crystal; space group; system; method; remark; result; experiment
rock-salt CaS; Fm-3m; -1.2% biaxial strain in the (111) plane; PET-OMat-S (machine-learned potential); -; "E_strain 2.481 meV atom⁻¹; average in-plane stress (tensile positive) -1.433 GPa"; -
FeCo; Cmmm, no. 65; (001) biaxial strain, ε∥ = -3%, ε⊥ = 0; revPBE; -; calculated bandgap 0.00 eV; unstrained FeCo (phase not stated): band gap 0 eV (metallic, no gap)
HfSc₂PbO₆; P4/mmm, no. 123; -; HSEsol; -; calculated bandgap 1.70 eV; -
gamma-H₂CdO₂; -; -; DFT (LDA); -; K0 93 GPa; H2CdO2 (P-3m1): bulk modulus 37.6 GPa (powder, 300 K, X-ray diffraction in a diamond anvil cell)
PbSi2CGe2; P3m1; -; PET-MAD-S 1.6 (machine-learned potential); -; average volume per atom 20.5 Å3/atom; -
ordered Cd₀.₇₅Hg₀.₂₅Te; P4̄3m, no. 215; +1% equibiaxial strain in (001); DFT-PBE; -; calculated bandgap 0.36 eV; Cd0.75Hg0.25Te (alloy, F-43m): optical gap 1.15 eV (film, electrodeposited as x = 0.72, annealed at 300 C with Hg loss, optical absorption)
Ru₂PbCaO₆; P4/mmm, no. 123; -; DFT-PBE; -; "crystallographic density Dx 7.323 g/cc; mean nearest-neighbour distance 2.130 Å; lattice constant a 3.953 Å; lattice parameter c 7.914 Å; average distance from the Ru site to its 6 nearest neighbors 1.978 Å"; -
W₂CoTa; F4̄3m, no. 216; (001) biaxial strain, ε∥ = +3%, ε⊥ = 0; DFT-PBEsol; not the ground state; total magnetic moment per atom 0.42 μ_B/atom; -
Ge₂Si; P3m1, no. 156; -; GFN1-xTB (tight binding); doubtful: the gap is so narrow that the bands may be crossed or inverted; calculated min. direct gap 0.022 eV; -
MoTi₂N₃; Immm, no. 71; -; DFT-PBEsol; -; formation enthalpy -1.44 eV/atom; -
NaFeF3; Cmcm; -; WC; -; "electronic DOS in a window of about ±0.2 eV centered on the Fermi energy 0.655 states/eV per atom; near-EF spin polarization -100 %; highest spin magnetic moment among all atomic sites 3.554 μ_B"; NaFeF3 (Pnma): ordered moment 4.246 μB (for Fe, 2 K, neutron powder diffraction)
NiCo₂Fe; Cmmm, no. 65; -; EAM (force field); -; softest optical mode frequency at q = 0 (negative if unstable) 116.7 1/cm; -